Q: What does DFT-PBE give for wurtzite InN (P6_3mc) (biaxial ε∥ = +3%, (0001) plane)?
A: The volume is 16.7 Å³/atom.
Measurements on unstrained InN (P63mc) find a volume of 15.39 Å³/atom (diffraction).

Q: What does DFT-PBEsol give for LiAu2P2 (I4/mmm)?
A: The computed band gap is 0.00 eV.

Task: estimate the PBE+D3 result for Ag2H (P-3m1).
Answer: density of states within about 0.2 eV of the Fermi level 0.136 states/eV per atom

Task: estimate the DFT-PBEsol result for rock-salt AgBr (Fm-3m) (+1% biaxial strain in the (111) plane, other dimensions held).
Answer: mean distance to the nearest neighbour 2.856 Å, shortest distance from Ag to its first shell of neighbours 2.856 Å and longest distance from Ag to its first shell of neighbours 2.856 Å